DFT results

1. CsCl-type KH [Pm-3m], +1.2% biaxial strain in the (001) plane: optPBE-vdW volume 20 Å³ per atom [measured: unstrained KH (Fm-3m): volume 23.15 Å³/atom (diffraction)]
2. ordered Hg0.5Zn0.5S [R3m]: PBEsol (remark: without LO-TO splitting) top optical phonon 332 cm⁻¹
3. Ba2Cl5 [Ibam]: SOGGA energy of formation -2.2 eV per atom
4. ScBiO3 [R-3]: PBEsol lowest optical phonon at the zone centre (negative if imaginary) 94.76 cm⁻¹, mean lattice thermal conductivity at 300 K 2.799 W/(m K), lattice thermal conductivity across the c axis at 300 K 3.000 W/(m K), lattice thermal conductivity along the c axis at 300 K 2.398 W/(m K), mean lattice thermal conductivity at 300 K with a single isotope of each element 2.800 W/(m K)
5. Ag2TaAsO6 [P-1]: mBJ theoretical smallest direct gap 3.148 eV
6. CaSn2Sb [P4/mmm]: SOGGA (remark: without LO-TO splitting) top optical phonon 189 cm⁻¹
7. ZrNiP [P-6m2]: HISS density of states within about 0.2 eV of the Fermi level 0.445 states/eV per atom, mean Fermi velocity 4.994 10⁵ m/s
8. PdAuAgIn [I-4m2]: PET-OMat-S (machine-learned potential) elastic constant C44 36.63 GPa, Poisson's ratio (Hill average) 0.403, longitudinal speed of sound in a polycrystal 3.395 km/s, transverse speed of sound in a polycrystal 1.371 km/s, elastic Debye temperature 176.8 K
9. MnGa4 [Im-3m], +2% equibiaxial strain in (001), other strain components zero: OFR2 density of states within about 0.4 eV of the Fermi level 0.308 states/eV per atom, largest spin moment on one atom 1.577 μB [measured: unstrained MnGa4 (cubic PtHg4 type, Im-3m): ordered moment 0.8 μB (for Mn, 1.5 K, neutron powder diffraction)]
10. ordered Cd0.5Zn0.5Te [R3m]: PET-OMat-S (machine-learned potential) volume 33 Å³ per atom
11. Ba2IrAuN [P4/mmm]: HSE06 volume 25 Å³ per atom
12. Na2CdGeTe2Se2 [C2], in the unit cell of Ag2CdGeTe2Se2: LAK theoretical band gap 1.5 eV